Computed values

r2SCAN predicts that CaMg₈Ag₄ (#139) has a cell volume per atom of 21 Å³ per atom. r2SCAN predicts that Gd3RuO7 (Cmc21) has a cell volume per atom of 13 Å³ per atom. Measurements on Gd3RuO7 (Cmcm) find a volume of 13.11 Å³/atom (diffraction). r2SCAN+rVV10 gives YBiTe₃ (#166) a cell volume per atom of 35 Å³ per atom. r2SCAN+U predicts that Na₃CaFe₂(PO₄)₃ (#167) has a cell volume per atom of 12 Å³ per atom. r2SCAN gives CaSn₂(OH)₆ (#148) a cell volume per atom of 13 Å³ per atom. r2SCAN predicts that MgAlSiP3 (C222) has a cell volume per atom of 21 Å³ per atom. r2SCAN predicts that Pd3S2 (R32) has a cell volume per atom of 17 Å³ per atom. optB86b-vdW gives BiSb (bismuth antimonide) (#160) a cell volume per atom of 33 Å³ per atom. r2SCAN predicts that HfTa₂ON₄ (#63) has a cell volume per atom of 13 Å³ per atom. r2SCAN gives Be₂SiC₂ (#186) a cell volume per atom of 8 Å³ per atom. r2SCAN predicts that KNa₃Li₂AlAs₃ (#2) has a cell volume per atom of 23 Å³ per atom. r2SCAN predicts that Li₈Sb (#164) has a cell volume per atom of 19 Å³ per atom. r2SCAN predicts that Sc₄MgO (#15) has a cell volume per atom of 20 Å³ per atom. r2SCAN+U gives Cu₂Ta₄O₁₁ (#15) (treated as non-magnetic) a cell volume per atom of 12 Å³ per atom. r2SCAN predicts that PtGeS (#198) has a cell volume per atom of 17 Å³ per atom. r2SCAN predicts that PbCu₂SiTe₄ (#152) has a cell volume per atom of 29 Å³ per atom. r2SCAN gives L12 YIn₃ a cell volume per atom of 25 Å³ per atom. As measured, YIn3 (Pm-3m) has a volume of 24.33 Å³/atom (diffraction). HSE06 gives MgAlAsSe (#31) a cell volume per atom of 25 Å³ per atom. HSE06 predicts that Li₃Nb₂Mo₂Ru₄GaGe₃ (#8) has a cell volume per atom of 14 Å³ per atom. r2SCAN gives RbKNaAlH₂F₄ (#131) a cell volume per atom of 14 Å³ per atom. r2SCAN+rVV10 predicts that Ba₂SnSbO₆ (#123) has a cell volume per atom of 15 Å³ per atom. r2SCAN gives Fe2VSi (Fm-3m) a cell volume per atom of 11 Å³ per atom. Experiment gives it a volume of 11.15 Å³/atom (diffraction). HSE06 predicts that BeWN₂ (#186) has a cell volume per atom of 9 Å³ per atom. r2SCAN+D4 gives Hf₄C₃Cl₂ (#164) a cell volume per atom of 15 Å³ per atom.